Calculated properties

1. Mn2Co2Al3In (Fmmm): DFT-PBEsol net magnetization 0.4 μB/atom
2. CoAgAl$_{2}$(110) (P4/mmm, #123), 8.1 Å slab: DFT (LDA) net magnetization 0.0 μB/atom
3. LiNbO3-type GaFeO3 (R3c): DFT-PBEsol (remark: not the ground state) net magnetization 1.0 μB/atom [experimental value: GaFeO3 (orthorhombic Pc2_1n, Pna21): saturation moment per atom = 0.09 μB (ceramic, 5 K, vibrating sample magnetometry)]
4. Co$_{4}$Pd$_{3}$, (100)-oriented slab, parent-cubic {211} orientation, thickness of about 10 Å, with replacement of the outermost palladium by platinum: r²SCAN+rVV10 net magnetization 1.3 μB/atom
5. NiFe(10$\bar{1}$0) (R$\bar{3}$m, #166), 5.0 Å slab: DFT-PBEsol net magnetization 1.7 μB/atom
6. AgCrSeTe(11$\bar{2}$0) (R3m, #160), 5.6 Å slab: DFT (LDA) net magnetization 0.8 μB/atom
7. Ru$_{4}$Co$_{3}$(11$\bar{2}$0) (R$\bar{3}$m, #166), 5.2 Å slab: DFT-PBEsol net magnetization 0.6 μB/atom
8. Fe$_{2}$NiO$_{3}$ (I4/mmm, #139): DFT-PBE net magnetization 1.4 μB/atom
9. BaCo$_{2}$As$_{2}$(101) (I4/mmm, #139), 7.4 Å slab: PW91 net magnetization 0.0 μB/atom
10. CoNiB (Ima2), (010) surface, 5.0 Å film: DFT-PBE net magnetization 0.3 μB/atom
11. Fe2PtNi9 (Cmmm): DFT (LDA) net magnetization 0.9 μB/atom
12. L12 Fe$_{3}$Ga: DFT (r2SCAN) net magnetization 1.8 μB/atom
13. VSe$_{2}$ (P$\bar{3}$m1, #164), atomically thin sheet, number of layers: 4: DFT (r2SCAN) net magnetization 0.3 μB/atom
14. GdRuPdSi2 (I-4m2), (100) surface, 4.1 Å film: DFT (r2SCAN) net magnetization 1.4 μB/atom
15. FeMn (Pm-3m): DFT-PBEsol net magnetization 1.5 μB/atom
16. CoSi$_{2}$, (110)-oriented slab, thickness of about 9 Å, with substitution of the outermost Si by Mo: vdW-DF-C09 net magnetization 0.0 μB/atom